According to DFT (LDA), WSe2 (P42/mnm) has a lowest zone-centre optic mode frequency (negative when imaginary) of -54.15 1/cm.
According to DFT-PBE, GeRuV (Ima2) has a V/N of 14.4 Å³/atom.
According to PBEsol+U, a two-dimensional crystal of CdH2O2 has an E_vac − E_CBM of 2.09 eV.
At the PBE+U level, CoMn6O12Sb (P1) shows a largest local magnetic moment (spin contribution) of 4.010 μ_B.
According to DFT-HSE06, AlGa2N3 (P3m1) (P3m1 order with 17% unlike pairs) has a theoretical VBM–CBM gap of 3.70 eV. In experiments on AlGa2N3 (alloy, P63mc), the band gap is 4.09 eV (film, photoluminescence peak).
At the DFT-PBEsol level, a two-dimensional crystal of SSeV (+0.5% biaxial strain in its plane) shows an electronic density of states near the Fermi level (within about 0.2 eV) of 0.667 states/eV per atom, a spin polarization ratio near the Fermi energy of -8.20 %, a largest local magnetic moment (spin contribution) of 0.314 μ_B, a total energy per atom referenced to zero strain of 0.422 meV/atom and a mean in-plane stress (σxx + σyy)/2 (negative in compression) of 0.515 N/m.
At the DFT-PBE level, Sn2W (P6_222) shows a ΔEf of 0.52 eV per atom.
According to PET-MAD-S 1.6 (machine-learned potential), ordered Ga1.5Al0.5NP (Cmm2) has a V/N of 15.3 Å³/atom.
At the PET-OMat-S (machine-learned potential) level, ordered Hf0.25Ti0.5Zr0.25N (P2/m) shows a Voigt–Reuss–Hill shear modulus of 141.9 GPa, a Hill-averaged Young's modulus of 358.1 GPa, a Poisson's ratio (Voigt–Reuss–Hill average) of 0.261, a vL (polycrystal) of 7.367 km s⁻¹, a transverse wave speed cT in a polycrystalline solid of 4.188 km s⁻¹ and a ΘD (elastic) of 626.9 K.
According to PET-OMAD-S+D3(BJ) (machine-learned potential), ordered WS1.75Te0.25 (P3m1) has a bulk modulus K of 80 GPa.
At the DFT-PBE level, CrN2W (P-6m2) (-1.5% biaxial strain in the (0001) plane, other dimensions held) shows a magnetic moment of 0.00 μB per atom.
At the DFT (LDA) level, CrMnV2O8 (C2/m) shows an a-axis length of 8.063 angstrom, a lattice constant b of 5.506 angstrom, a c-axis length of 5.978 angstrom, a density of 4.216 g/cm^3, an average nearest-neighbor distance ⟨dNN⟩ of 1.737 angstrom and a conventional unit cell angle β of 91.27 deg.
At the HSE06@PBE level, α-Br3CsSn (-1% uniaxial strain along [110]) shows a theoretical lowest direct bandgap of 1.211 eV.
According to DFT-PBEsol, Mg2Zn3O5 (R3m) (at 4.5 GPa) has a directionally averaged hole effective mass (harmonic mean) of 0.820 mₑ.
At the GW (G0W0@PBEsol) level, S3SbTl3 (R3m) (+6.75% shear strain between [0001] and [1-100]) shows a theoretical lowest direct bandgap of 1.655 eV.
According to PET-MAD-S 1.6 (machine-learned potential), Au4BaBi2 (R-3m) (-2% biaxial strain in the (0001) plane) (remark: doubtful: it relaxed to a cell whose proportions differ from the given one's by over 8%) has a total energy per atom referenced to zero strain of 5.875 meV/atom and an average in-plane stress (tensile positive) of -1.645 GPa.
At the WC level, Gd2O2Se (P-3m1) shows a theoretical VBM–CBM gap of 1.26 eV. When it is measured, the band gap is 3.6 eV (powder).
According to DFT-PBE, C7Sn (P-43m) has a directionally averaged hole effective mass (harmonic mean) of 0.370 mₑ, a Voigt–Reuss–Hill shear modulus of 195.2 GPa, a Hill-averaged Young's modulus of 470.1 GPa, an elastic tensor component C11 of 502.5 GPa and an elastic tensor component C12 of 145.8 GPa.
At the HSE06@PBE level, GaInO3 (R-3) (+2.4% biaxial strain in the (0001) plane) shows a theoretical VBM–CBM gap of 2.91 eV. In experiments on unstrained GaInO3 (β-Ga2O3 type, C2/m), the band gap is 3.3 eV (approximate).
According to DFT-HSE06, ordered Zr0.5Ti0.5S2 (P-3m1) (-2.4% biaxial strain in the (0001) plane) (remark: doubtful: the step to a band edge, which was taken from another method's bands, may not hold here) has a theoretical lowest direct bandgap of 1.179 eV.
According to r²SCAN+rVV10, MoIr (R-3m) has an electronic density of states near the Fermi level (within about 0.2 eV) of 0.745 states/eV per atom and an avg. Fermi velocity vF of 6.671 10⁵ m/s.
According to GFN1-xTB (tight binding), ordered Sn0.25Ge0.75 (P-3m1) (+4.5% biaxial strain in the (0001) plane) has a lowest zone-centre optic mode frequency (negative when imaginary) of 33.81 1/cm.
According to MACE-MPA-0 (machine-learned potential), zinc-blende AlP (F-43m) (+0.8% biaxial strain in the (111) plane) has a V/N of 20.9 Å³/atom.
According to DFT-PBEsol, ordered In0.5Al0.5P0.5As0.5 (R3m) (remark: without LO-TO splitting) has a maximum zone-center phonon frequency (no LO-TO splitting) of 377 1/cm.